According to SCAN, the (11$\bar{2}$0) AlAs$_{2}$Ga$_{2}$P surface [P3m1] (t$_{film}$ = 8.0 Å) (remark: doubtful: it includes the strain energy of another functional's geometry) has a surface energy of 0.80 J/m^2.
At the DFT-LDA level, a (0001) surface slab of lithium niobate (approx. thickness 9 Å, Na instead of the outermost Li) shows an average distance from each atom to its closest neighbor of 1.930 angstrom, a geometric thickness (center to center of the outermost atoms) of 8.570 angstrom and a substituent–host NN distance in the slab of 2.157 angstrom.
At the SevenNet-l3i5 (machine-learned potential) level, CaO$_{6}$Sn$_{2}$Sr [I$\bar{4}$2m] shows a ΔE$_{f}$ of -2.19 eV per atom.
According to DFT (PBE), Al$_{3}$As$_{3}$GaP [Pm] has a mean atomic volume of 23.2 Å³/atom.
At the rev-vdW-DF2 level, a nanosheet of SbScSnTe$_{4}$ [R3m] (thickness 1 layer) (remark: doubtful) shows an electron affinity (EA) of 4.00 eV.
According to r2SCAN meta-GGA, a nanosheet of HfSTe$_{3}$W has a DOS within ~0.4 eV of E$_{F}$ of 0.426 states/eV per atom.
At the DFT (PBE) level, an Al dopant on a Si site (AlSi) (next to 1 Co, 6 Ni and 6 Si) in CoNi$_{3}$Si$_{4}$ [R3] (doped with 12.5% aluminum) shows a unit-cell edge length a of 6.334 angstrom, a c of 7.856 angstrom, a mean distance between the dopant and its 13 nearest neighbours of 2.596 angstrom and a relative change in volume per atom of 0.810 %.
According to r2SCAN meta-GGA, a Bi dopant on a Sn site (BiSn) in S$_{8}$Sn$_{3}$Ti [R$\bar{3}$m] (1-in-6 replacement) has a unit-cell edge length a of 7.478 angstrom, a c of 17.57 angstrom, a mean distance between the dopant and its 6 nearest neighbours of 2.710 angstrom and a relative change in volume per atom of 2.249 %.
At the DFT (PBEsol) level, Ag$_{2}$Pt$_{3}$ [C2/m] shows a mean atomic volume of 15.5 Å³/atom.
At the DFT (PBE) level, a Ga dopant on a Si site (GaSi) (site 4 of 8) in GeSi$_{2}$ [P1] (1-in-16 replacement) shows a unit-cell edge length a of 3.934 angstrom, a cell parameter along the b axis of 6.801 angstrom, a c of 10.46 angstrom, a mean distance between the dopant and its 4 nearest neighbours of 2.428 angstrom and a relative change in volume per atom of 0.715 %.
According to r2SCAN meta-GGA, Al2InB3As6 [Cm] has an average distance between As and its 3 nearest neighbours of 2.256 angstrom.
According to DFT (PBEsol), an In dopant on a Zn site (InZn) (site 1 of 2) in 4H-zinc sulfide (doped with 6.25% indium) (remark: doubtful: the moment doesn't fit the electron count, so bands are partly filled on this k-mesh) has a calculated widest DOS gap near the Fermi level E$_{F}$ of 1.623 eV and a calculated electronic gap between occupied and empty levels of 0.000 eV. In experiments on undoped ZnS (4H, P63mc), the band gap is 3.85 eV.
According to DFT (PBE), a neutral As-on-Ga antisite (AsGa) (site 2 of 2) in AlAs$_{4}$Ga$_{2}$In [P3m1] (pure-element reservoirs, 32-atom supercell) (remark: doubtful: it includes the strain energy of another functional's geometry) has a formation energy of 1.77 eV.
At the r2SCAN meta-GGA level, the (11$\bar{2}$0) SeTeZn$_{2}$ surface [R3m] (t$_{film}$ = 8.3 Å) shows an average distance from each atom to its closest neighbor of 2.458 angstrom, a separation of the film's two opposite outermost atomic planes of 7.004 angstrom and a shortest interatomic distance of 2.389 angstrom.
According to vdW-DF, a nanosheet of FeH$_{2}$O$_{2}$ [P$\bar{3}$m1] (thickness 1 layer) has a highest spin moment of any atom of 3.651 Bohr magnetons.
At the DFT (PBE) level, Ga substituting for Si in NbSiC2 [P63mc] (1 in 8) (remark: doubtful) shows a mean distance between the dopant and its 4 nearest neighbours of 2.066 angstrom.
According to HSE06@PBE, the (110) AgPS$_{3}$ surface [C2/m] (t$_{film}$ = 5.7 Å) has a calculated minimum direct energy gap of 2.803 eV.
At the PBEsol+D3(BJ) level, a nanosheet of Al$_{6}$S$_{2}$Se$_{3}$Te (remark: doubtful) shows an electron affinity (EA) of 3.79 eV.
According to r2SCAN meta-GGA, Au$_{2}$PSbSi [Amm2] has a DOS within ~0.4 eV of E$_{F}$ of 0.359 states/eV per atom.
According to PET-MAD-S 1.6+D3(BJ) (machine-learned potential), AlB$_{3}$N$_{4}$ [Amm2] has a ΔE$_{f}$ of -1.17 eV per atom.
At the HSE03 level, a nanosheet of 3R-MoSSe [R3m] (2 ML) shows a calculated band gap E$_{g}$ of 1.27 eV. Experimentally, MoSSe (P3m1) has an optical gap of 1.68 eV (film, 1 layer, photoluminescence).
At the DFT (PBEsol) level, the (001) FeB-type hafnium monosilicide surface (t$_{film}$ = 10.4 Å) shows a calculated band gap E$_{g}$ of 0.00 eV.
At the GLLB-SC level, the (11$\bar{2}$0) GeSi$_{3}$ surface [P3m1] (7.7 Å thick hydrogen-passivated film) shows a calculated band gap E$_{g}$ of 2.66 eV.
At the r2SCAN+D4 level, monoclinic lithium sulfate shows a calculated band gap E$_{g}$ of 6.70 eV.
At the PBEsol+D3 level, an In dopant on a Ge site (InGe) in ilmenite-type zinc metagermanate (1-in-8 replacement) (remark: doubtful: it includes the strain energy of another functional's geometry) shows a substitution energy E$_{sub}$ of 2.60 eV.
At the DFT (PBEsol) level, BaF$_{4}$Sr [P4/nmm] shows a mean atomic volume of 17.7 Å³/atom.
According to DFT (PBE), the (001) epsilon-iron monosilicide surface (t$_{film}$ = 8.9 Å) (remark: doubtful) has a surface energy of 2.39 J/m^2.
At the MACE-MPA-0 (machine-learned potential) level, a neutral Mo vacancy (VMo) (next to 3 S and 3 Te) in Mo$_{2}$STe$_{3}$ [P3m1] (pure-element reservoirs, 24-atom supercell) (remark: doubtful: it includes the strain energy of another functional's geometry) shows a formation energy of 2.68 eV.
According to HSE06@PBE, the (100) surface of orthorhombic ZnSiN2 [Pna21] (10.5 Å film) has an electron affinity (EA) of 3.04 eV.
According to HSE06 hybrid DFT, the (010) surface of Hg2ZnTe3 [Imm2] (13.7 Å film) has an electron affinity (EA) of 4.27 eV.
At the LAK level, Lu$_{2}$NbO$_{8}$Ta [P2] shows a hole conductivity effective mass (directional harmonic mean) of 1.815 m_e.
According to rSCAN, a nanosheet of 3R-tungsten disulfide [R3m] (thickness 1 layer) has a VBM depth below vacuum of 5.94 eV. In the lab, WS2 (R3m) shows an ionisation energy of 5.74 eV (film, 1 layer).